DFT results

1. Cd3Hg2STe4 (R3m): Stillinger-Weber (force field) volume per atom 32 Å^3/atom
2. CaReF6 (R-3), -2% biaxial strain in the (11-20) plane: PET-OMat-S (machine-learned potential) volume per atom 18 Å^3/atom
3. 9R-BaRuO3 (R-3m), -1.6% uniaxial strain along [0001]: r²SCAN volume per atom 14 Å^3/atom [experiment: unstrained BaRuO3 (R-3m): volume = 13.78 Å³/atom (diffraction)]
4. HfRuCoAl (F-43m): r²SCAN volume per atom 14 Å^3/atom
5. Ba6Sr2CaZn3 (Cmm2): PET-OMAD-S (machine-learned potential) volume per atom 41 Å^3/atom
6. NaIrTe2 (P-3m1): HISS volume per atom 25 Å^3/atom
7. indium(I) selenide (In2Se) (P-3m1), -1% biaxial strain in the (11-20) plane: r²SCAN volume per atom 27 Å^3/atom
8. Ru5Ir (P-62m): LDA volume per atom 13 Å^3/atom
9. HfTiZnGa (I-4m2): HSE03+SOC volume per atom 17 Å^3/atom
10. rhodium (Rh) (R-3m): LDA volume per atom 13 Å^3/atom [experiment: Rh (Fm-3m): volume = 13.75 Å³/atom (diffraction)]
11. Cs2KOBr (P4/mmm): r²SCAN volume per atom 36 Å^3/atom
12. CaLaPdZn2 (C2): PBEsol volume per atom 22 Å^3/atom
13. Ga2Al4N5P (P3m1): r²SCAN volume per atom 12 Å^3/atom
14. A15 Mo3Sn: PBEsol volume per atom 16 Å^3/atom
15. BaVNiP2 (I-4m2), -0.8% biaxial strain in the (110) plane: r²SCAN volume per atom 19 Å^3/atom
16. BaSrNCl (R3m): PBEsol volume per atom 24 Å^3/atom
17. RbAuC2 (P4/mmm): PBEsol volume per atom 26 Å^3/atom
18. Ca2AlSbO6 (C2/m): HSE06 volume per atom 11 Å^3/atom
19. Hf3C2F (P-3m1): HSE12s+SOC volume per atom 13 Å^3/atom
20. K2PbF2Cl2 (I4/mmm): r²SCAN+rVV10+SOC volume per atom 26 Å^3/atom
21. Mg2STe (P3m1), +1.5% biaxial strain in the (0001) plane: HSE06 volume per atom 28 Å^3/atom
22. SiSSe (C2/m), -4.5% biaxial strain in the (001) plane: SevenNet-0+D3(BJ) (machine-learned potential) volume per atom 24 Å^3/atom
23. Sb3AsN4O4 (P1): PBEsol volume per atom 19 Å^3/atom
24. ZrInAl2 (P4/mmm): r²SCAN volume per atom 19 Å^3/atom
25. B4PBiSb2 (R3m): PBEsol volume per atom 17 Å^3/atom
26. Sc4BS3 (Cmmm): optB88-vdW volume per atom 17 Å^3/atom
27. PtPdSi4 (P4/mmm), at 5 GPa: HSE06 volume per atom 15 Å^3/atom
28. InAl2N3 (P-3m1): PBEsol volume per atom 10 Å^3/atom
29. VCr2 (Fd-3m): PBEsol volume per atom 12 Å^3/atom
30. LiCuHgSnS4 (I-4): r²SCAN volume per atom 22 Å^3/atom
31. Ga2AlPAs2 (I-4m2), at 2 GPa: SCAN+rVV10 volume per atom 21 Å^3/atom
32. MgZr4InC2 (P-6m2): PET-MAD-S 1.6 (machine-learned potential) volume per atom 19 Å^3/atom